VAl (Cmmm) by DFT (r2SCAN) → lattice parameter b 3.905 angstrom, unit cell dimension c 4.032 angstrom, D$_{calc}$ 4.611 g/cc, mean nearest-neighbour (NN) spacing 2.644 angstrom, d$_{min}$(V–any atom) 2.644 angstrom
AlBN2 (Pmn21), at 12 GPa by DFT-PBEsol → cell volume per atom 7.7 Å³ per atom
tetragonal ZrNbCN (P4/mmm, tetragonal) by DFT (r2SCAN) → formation energy per atom -1.27 eV/atom
rhombohedral La$_{2}$GaTe (R$\bar{3}$m, rhombohedral) by PET-MAD-S 1.6 (machine-learned potential) → G$_{VRH}$ 19.80 GPa, modulus of elasticity (Hill average) 52.63 GPa, C$_{11}$ 74.70 GPa, C$_{12}$ 31.84 GPa, C$_{13}$ 45.01 GPa, C$_{33}$ 69.75 GPa
rhombohedral NaGaO$_{2}$ (R$\bar{3}$m, rhombohedral), (0001) biaxial strain, ε = +3% by DFT-PBEsol (remark: without LO-TO splitting) → maximum zone-center phonon frequency (no LO-TO splitting) 523 cm-1
orthorhombic La$_{3}$LuS$_{4}$F$_{4}$ (Imm2, orthorhombic) by DFT-PBEsol → electron band mass 0.43 m_e
Y4Ga2N (I4/mmm) by DFT (r2SCAN) → ab-plane electron-phonon resistivity at room temperature 69.98 uOhm cm, phonon contribution to the c-axis resistivity at room temperature 111.1 uOhm cm, λ$_{ep}$ 0.324, electron mean free path at room temperature 4.671 nm
cubic TiMo$_{3}$CN$_{3}$ (Pm$\bar{3}$m, cubic), constrained to the TiNb$_{3}$CN$_{3}$ lattice by HSEsol → theoretical band gap E$_{g}$ 0.00 eV
Hf2ZrTa3Ti6 (Cmmm) by DFT-PBEsol (remark: without LO-TO splitting) → maximum zone-center phonon frequency (no LO-TO splitting) 264 cm-1
cubic PbF$_{2}$ by DFT-PBEsol (remark: without LO-TO splitting) → maximum zone-center phonon frequency (no LO-TO splitting) 251 cm-1; vs expt.: highest zone-centre phonon 257 cm⁻¹ (300 K, Raman scattering)
monoclinic CaAs$_{2}$ (P2$_{1}$/m, monoclinic) by DFT-PBEsol → lattice constant a 4.344 angstrom, lattice parameter b 3.773 angstrom, unit cell dimension c 8.178 angstrom, D$_{calc}$ 4.782 g/cc, mean nearest-neighbour (NN) spacing 2.687 angstrom, conventional unit cell angle β 100.2 °
tetragonal ZnAl$_{2}$SnN$_{4}$ (I$\bar{4}$, tetragonal) by HISS → theoretical minimum direct band gap 4.051 eV, hole effective mass (harmonic mean over directions) 0.719 m_e
trigonal Y$_{3}$As$_{2}$Bi (P$\bar{3}$m1, trigonal) by PET-OMat-S (machine-learned potential) → C$_{44}$ 51.83 GPa, Poisson's ratio (Hill) 0.259, polycrystalline longitudinal sound velocity 4.224 km/s, speed of sound (shear waves, polycrystal) 2.409 km/s, Debye temperature from elastic constants 266.0 K
orthorhombic TaW$_{4}$Ti (Cmm2, orthorhombic) by hybrid DFT (HSE06) (remark: doubtful: it includes the strain energy of another functional's geometry) → formation energy per atom 0.02 eV/atom
trigonal CsScCdF$_{6}$ (P312, trigonal) by DFT-PBEsol → G$_{VRH}$ 9.86 GPa, modulus of elasticity (Hill average) 26.39 GPa, C$_{11}$ 57.08 GPa, C$_{12}$ 36.02 GPa, C$_{13}$ 16.56 GPa
tetragonal Ga$_{7}$As$_{6}$Bi (I$\bar{4}$m2, tetragonal) by DFT-PBEsol (remark: without LO-TO splitting) → maximum zone-center phonon frequency (no LO-TO splitting) 267 cm-1
SrHfF6 (R-3m) by DFT (LDA) → electron band mass 0.73 m_e
monoclinic Sc$_{5}$GaN$_{6}$ (Cm, monoclinic) by DFT-PBEsol → average ε$_{∞}$ 6.684, n$_{avg}$ (long-wavelength limit, mean over directions) 2.585
orthorhombic Fe$_{2}$Pd (Cmmm, orthorhombic) by DFT-PBEsol → density of states within about 0.2 eV of the Fermi energy 0.981 states/eV per atom, spin polarization P close to the Fermi level -70.29 %, G$_{VRH}$ 53.20 GPa, modulus of elasticity (Hill average) 146.1 GPa, maximum local spin moment 2.800 μB, Poisson's ratio (Hill) 0.373
trigonal ordered NbMoS$_{0.5}$Se$_{3.5}$ (P3m1, trigonal) by DFT (r2SCAN) → theoretical band gap E$_{g}$ 0.00 eV
lonsdaleite (C) (P63/mmc), started as lonsdaleite by TM (remark: doubtful: it includes the strain energy of another functional's geometry) → total energy with respect to the diamond structure 22.95 meV/atom
Al4GaInN3P3 (Cm) by hybrid DFT (HSE06) → maximum zone-centre vibrational frequency of the computational cell 706.8 cm-1, energy relative to the composition-weighted average of Ga$_{2}$Al$_{4}$N$_{3}$P$_{3}$ and In$_{2}$Al$_{4}$N$_{3}$P$_{3}$ in their Cm forms -2.493 meV/atom
orthorhombic AuSn (Pnma, orthorhombic) by TPSS → theoretical band gap E$_{g}$ 0.00 eV; vs expt.: AuSn (B8_1, P63/mmc): band gap 0 eV (a metal, no gap)
orthorhombic VPt (Cmmm, orthorhombic) by HISS → theoretical band gap E$_{g}$ 0.00 eV